Computed values

HSE12s run on AlB2-type LuB2 (P6/mmm) finished: elastic constant C33 = 379.5 GPa, elastic constant C44 = 188.3 GPa, Poisson's ratio (Hill average) = 0.118, longitudinal speed of sound in a polycrystal = 6.711 km/s, transverse speed of sound in a polycrystal = 4.416 km/s, elastic Debye temperature = 642.5 K
DFT-PBEsol run on CsGdSe2 (R-3m) finished: elastic constant C33 = 72.87 GPa, elastic constant C44 = 23.38 GPa, highest zone-centre vibration of the computed cell = 165.1 cm⁻¹, largest spin moment on one atom = 6.939 μB, Poisson's ratio (Hill average) = 0.254, longitudinal speed of sound in a polycrystal = 3.372 km/s
DFT-r2SCAN run on SrGeN (P4/nmm) finished: elastic constant C33 = 247.6 GPa, elastic constant C44 = 11.62 GPa, Poisson's ratio (Hill average) = 0.323, longitudinal speed of sound in a polycrystal = 4.546 km/s, transverse speed of sound in a polycrystal = 2.325 km/s, elastic Debye temperature = 292.8 K
BLYP+U run on wurtzite ZnS finished: elastic constant C33 = 121.6 GPa, elastic constant C44 = 27.14 GPa, Poisson's ratio (Hill average) = 0.275, longitudinal speed of sound in a polycrystal = 5.208 km/s, transverse speed of sound in a polycrystal = 2.903 km/s, elastic Debye temperature = 346.3 K; vs experiment: C33 = 140.8 GPa, C44 = 28.6 GPa, Poisson's ratio = 0.31 (single crystal); ZnS (F-43m): transverse speed of sound = 2.78 km/s (from the shear modulus and density); ZnS (sphalerite, F-43m): longitudinal speed of sound = 5.31 km/s; ZnS (zincblende, F-43m): Debye temperature = 315 K
DFT-PBEsol run on Rb2CuAuC4 (P4/mmm), superlattice period 1 + 1 finished: elastic constant C33 = 360.0 GPa, elastic constant C44 = 1.33 GPa, median energy of the optical transitions = 4.399 eV, Poisson's ratio (Hill average) = 0.295
DFT-PBEsol run on CoIn2 (I4/mcm) finished: elastic constant C33 = 75.94 GPa, elastic constant C44 = 44.12 GPa, highest zone-centre vibration of the computed cell = 238.8 cm⁻¹, Poisson's ratio (Hill average) = 0.159, longitudinal speed of sound in a polycrystal = 3.632 km/s, transverse speed of sound in a polycrystal = 2.314 km/s
DFT-r2SCAN run on 2H-Ag finished: elastic constant C33 = 166.7 GPa, elastic constant C44 = 25.70 GPa, Poisson's ratio (Hill average) = 0.367, longitudinal speed of sound in a polycrystal = 3.709 km/s, transverse speed of sound in a polycrystal = 1.699 km/s, elastic Debye temperature = 220.3 K; vs experiment: Ag (3-layer polytype, Fm-3m): Debye temperature = 215 K (calorimetric, Debye curve fitted where Cm = half of 3R); Ag (Fm-3m): Poisson's ratio = 0.367 (293 K, isotropic aggregate), longitudinal speed of sound = 3.6 km/s (approximate), transverse speed of sound = 1640 m/s
DFT (LDA) run on CsAlAsH (P3m1) finished: elastic constant C33 = 48.75 GPa, elastic constant C44 = 26.68 GPa, highest zone-centre vibration of the computed cell = 1769 cm⁻¹, Poisson's ratio (Hill average) = 0.252, longitudinal speed of sound in a polycrystal = 4.081 km/s, transverse speed of sound in a polycrystal = 2.350 km/s
DFT-PBEsol run on SrPbH2O2ClBr (P3m1), superlattice period 1 + 1 finished: elastic constant C33 = 67.09 GPa, elastic constant C44 = 10.84 GPa, highest zone-centre vibration of the computed cell = 3618 cm⁻¹, median energy of the optical transitions = 7.196 eV, Poisson's ratio (Hill average) = 0.348, longitudinal speed of sound in a polycrystal = 3.483 km/s
DFT-PBEsol run on ZrGeO4 (I4_1/amd) finished: elastic constant C33 = 434.8 GPa, elastic constant C44 = 86.14 GPa, Poisson's ratio (Hill average) = 0.318, longitudinal speed of sound in a polycrystal = 7.695 km/s, transverse speed of sound in a polycrystal = 3.972 km/s, elastic Debye temperature = 582.5 K
DFT-r2SCAN run on MoAs (I4_1md) finished: elastic constant C33 = 264.0 GPa, elastic constant C44 = 88.64 GPa, Poisson's ratio (Hill average) = 0.290, longitudinal speed of sound in a polycrystal = 6.091 km/s, transverse speed of sound in a polycrystal = 3.310 km/s, elastic Debye temperature = 434.6 K
DFT-HSE06 run on LaRuGe (P4/nmm) finished: elastic constant C33 = 75.95 GPa, elastic constant C44 = 22.98 GPa, Poisson's ratio (Hill average) = 0.259, longitudinal speed of sound in a polycrystal = 4.023 km/s, transverse speed of sound in a polycrystal = 2.294 km/s, elastic Debye temperature = 270.3 K